Calculations on CdZn2P2 [P-42m] (at 5 GPa) with WC yield a theoretical electronic band gap of 0.0 eV. With HSE06@PBE, we obtain for O3 W1 [Pm-3m, No. 221] (+1% biaxial strain in the (001) plane, other dimensions held) a theoretical electronic band gap of 2.1 eV. As measured, unstrained O3 W1 (P21/c) has a band gap of 2.8 eV (approximate). With vdW-DF-cx, we obtain for InGaTe2 [I222] (+1.5% uniaxial strain along [100]) (remark: doubtful: differences from other cells or methods may come from unequal k-meshes, smearings or other settings) a theoretical electronic band gap of 0.0 eV. Calculations on Al1 In2 P2 Sb1 [I-4m2, No. 119] (+1.5% biaxial strain in the (001) plane) with PBE yield a theoretical electronic band gap of 0.2 eV. Calculations on Al2 As1 In1 P2 [P3m1, No. 156] with GW (G0W0 from LDA) yield a theoretical electronic band gap of 1.0 eV. Calculations on a 2D sheet of As1 Ge1 Se1 (+1% biaxial strain in its plane) with HSE06+D3(BJ) yield a theoretical electronic band gap of 2.7 eV. With HSEsol, we obtain for rutile TiO₂ [P4₂/mnm, No. 136] a theoretical electronic band gap of 3.3 eV. In experiments on TiO2 (P42/mnm), the band gap is 3.02 eV (rutile, indirect). With HSE06@PBE, we obtain for Cd1 Mg1 S1 Se1 [Pmm2, No. 25] (+1% uniaxial strain along [010]) a theoretical electronic band gap of 2.5 eV. With GLLB-SC, we obtain for O4 Sc1 Ta1 [I-4m2, No. 119] (+1.5% uniaxial strain along [100]) a theoretical electronic band gap of 5.2 eV. With r2SCAN+rVV10, we obtain for S3 Se5 W4 [Cm, No. 8] (Cm order with 45% unlike pairs) a theoretical electronic band gap of 1.0 eV. With B3LYP, we obtain for Br1 F1 Sr1 [P4/nmm, No. 129] (on the lattice of SrFCl) a theoretical electronic band gap of 6.6 eV. With LDA, we obtain for Al1 Ge2 Sb1 Te5 [P3m1, No. 156] (+2% biaxial strain in the (0001) plane, other dimensions held) (remark: doubtful: the gap is so narrow that the bands may be crossed or inverted) a theoretical electronic band gap of 0.0 eV. Calculations on Mo2S2SeTe [P3m1] (-1% uniaxial strain along [11-20]) with PBE+D3(BJ) yield a theoretical electronic band gap of 0.3 eV. With HSE06@PBE, we obtain for Ge3 O8 Sn1 [P2/m, No. 10] a theoretical electronic band gap of 3.1 eV. With PBE, we obtain for Cd1 Ga2 O6 Zn2 [R3m, No. 160] (on the lattice of CdZn2In2O6) a theoretical electronic band gap of 0.3 eV. With HSE03, we obtain for O2 Sn1 Zn1 [P-6m2, No. 187] a theoretical electronic band gap of 0.0 eV. With HSE06, we obtain for O3-NaCoO₂ a theoretical electronic band gap of 4.0 eV. Calculations on Al4 As1 P3 [Amm2, No. 38] (on the lattice of Al4P3Sb) with PBE yield a theoretical electronic band gap of 1.5 eV. Calculations on Si5 Sn1 [P2₁/m, No. 11] (+2% biaxial strain in the (001) plane) with WC yield a theoretical electronic band gap of 0.3 eV. Calculations on Ge2 S1 Se1 [Pmc2₁, No. 26] with r2SCAN+rVV10 yield a theoretical electronic band gap of 1.2 eV. Experimentally, Ge2 S1 Se1 (alloy, Pnma) has a band gap of 1.38 eV (polarised absorption and photoreflectance). Calculations on PbSnTe2 [R-3m] with AM05 yield a theoretical electronic band gap of 0.3 eV. Calculations on Ge1 O8 Si3 [C2, No. 5] with HSE06 yield a theoretical electronic band gap of 6.7 eV. With PBE+D3, we obtain for cubic Rb₃Bi [Fm-3m, No. 225] (-0.75% uniaxial strain along [111]) (remark: doubtful: the gap is so narrow that the bands may be crossed or inverted) a theoretical electronic band gap of 0.1 eV. Calculations on Ga4PbSi [R3m] (+2% uniaxial strain along [0001]) with PBEsol yield a theoretical electronic band gap of 0.0 eV.